Calculated properties

With r²SCAN, we obtain for SrZrN2 [R-3m] a −ΔE_rxn for O2 uptake of 8.16 eV per molecule and an O2 mass uptake (step 1) of 5.8 %.
Calculations on the Mn-Ni-Be compound MnNi3Be2 [#123] (double counting: fixed, kelvin: 600) with PBEsol+DMFT at 600 K with a fixed double counting yield a relative DMFT spectral weight of the magnetic ions at the poorer gap edge (taken as 0 for no gap or a gap set by a wide band) of 0.0 %.
With r²SCAN, we obtain for silver tantalum sulfide (AgTaS2) [#186] a magnetic moment per atom of 0.00 μB/atom.
Calculations on F5NTh2 [#141] with HSE yield a calculated E_gap of 5.01 eV.
Experiment gives Na2In2GeS6 (monoclinic, Cc) a density of 3.255 g/cm³ (from X-ray cell). Calculations on Na2In2GeS6 [Fdd2] with r2SCAN+rVV10 yield a density of 3.23 g/cm3, an energy above the lowest-energy combination of other phases of 56 meV/atom and a cohesive energy Ec of 3.60 eV/atom.
With HSE, we obtain for Ca2CuZn2Sb3 [P63mc] a V/N of 25.3 Å3/atom.
With GGA-PBEsol, we obtain for magnesium nickel aluminum oxide (Mg9Ni4Al2O16) [#123] a V/N of 9.2 Å3/atom.
With r2SCAN+rVV10, we obtain for Ni(NH3)2I2 (diamminenickel(II) iodide) [#5] a calculated E_gap of 1.44 eV.
Calculations on InSnSe2 [R3m] with HSE yield a calculated E_gap of 0.00 eV.
With DD-RSH-CAM with spin-orbit coupling, we obtain for cesium copper oxide (CsCuO) [#63] a calculated E_gap of 3.67 eV.
Calculations on sodium gold sulfide (Na3AuS2) [#167] with r²SCAN yield a formation enthalpy of -1.06 eV/atom.
Calculations on the Sr-Pd compound SrPd [#63] with derived from the RPA on formation and cohesion (on PBEsol's orbitals) yield a RPA formation energy of the compound per Sr atom of -1.18 eV.
With r²SCAN, we obtain for SrTiN2 [R-3m] a formation enthalpy of -1.33 eV/atom.
With r²SCAN, we obtain for iron iridium phosphide (Fe4IrP) [#164] a formation enthalpy of -0.11 eV/atom.
Calculations on AsB3S6 [#146] with r²SCAN yield a V/N of 28.6 Å3/atom.
Calculations on bismuth thorium telluride (BiThTe) [#129] with r2SCAN+rVV10 yield a V/N of 31.1 Å3/atom.
With GGA-PBE, we obtain for LuO3V perovskite a calculated E_gap of 0.00 eV.
Calculations on the La-Bi compound La3Bi [#221] with GGA-PBE yield a magnetic moment per atom of 0.00 μB/atom.
In experiments on Gd3Ni2 (C2/m), the net moment is 4.2 μB/atom (at 5 K, by magnetisation, on a polycrystal). With GGA-PBE, we obtain for the Gd-Ni compound Gd3Ni2 [#62] a maximum local magnetic moment of 7.00 Bohr magnetons, a net magnetization of 0.00 T, a magnitude of the spin polarisation of the Fermi-level density of states of 0.0 % and a magnetic energy difference ΔE = E_other − EFM (lowest-energy other order) of -10 meV per magnetic atom.
With RPBE, we obtain for Pb2LuNbO6 [R3] (compare: mixture) a V0 (RPBE) of 15.31 Å3/atom and an E_form (GGA-RPBE) of -2.137 eV/atom.
Calculations on radium lead molybdenum oxide (Ra2PbMoO6) [#87] with HSE yield a calculated E_gap of 2.28 eV.
Calculations on lead thorium fluoride (PbThF6) [#5] with r2SCAN+rVV10 yield a density of 8.34 g/cm3, an energy above the lowest-energy combination of other phases of -37 meV/atom and a cohesive energy Ec of 5.65 eV/atom.
With r²SCAN, we obtain for HfTa4C5 [R-3m] a magnetic moment per atom of 0.00 μB/atom.
In experiments on AgCd2GaS4 (Pmn21), the volume is 23.30 Å³/atom (293 K, diffraction). With r²SCAN, we obtain for wurtz-stannite AgCd2GaS4 a V/N of 23.4 Å3/atom.
As measured, YAlO3 (P63/mmc) has a volume of 12.34 Å³/atom (diffraction). With r2SCAN+rVV10, we obtain for YAP (yttrium orthoaluminate) a V/N of 10.1 Å3/atom.
With r²SCAN, we obtain for Ba3La2Co3Te4 [R-3m] a magnetic moment per atom of 0.22 μB/atom.
Calculations on AsBrO [#5] with r2SCAN+D4 yield a magnetic moment per atom of 0.00 μB/atom.
With r2SCAN+U, we obtain for aluminum chromium fluoride (AlCrF5) [#15] a V/N of 12.0 Å3/atom.
Calculations on scandium chromium carbide (ScCrC2) [#194] with r²SCAN yield a formation enthalpy of -0.39 eV/atom.
Calculations on yttrium palladium oxide (YPd2O4) [#88] with r²SCAN yield a density of 7.35 g/cm3, a cohesive energy Ec of 5.19 eV/atom and a N(EF) of 0.343 per eV per atom.
Calculations on AlAsO3 (aluminum arsenite) [#148] with r2SCAN+rVV10 yield a calculated difference between the minimum direct gap and the fundamental band gap of the freestanding monolayer of 0.44 eV, an ionisation energy of a free-standing layer of 6.15 eV, a vacuum level difference across the freestanding monolayer of 0.00 eV, a calculated band gap increase from bulk to freestanding monolayer of 1.00 eV and a total magnetic moment per area of an isolated single layer of 0 μB per nm².
Calculations on AlSbO4 [P2/c] with r²SCAN yield a formation enthalpy of -2.30 eV/atom.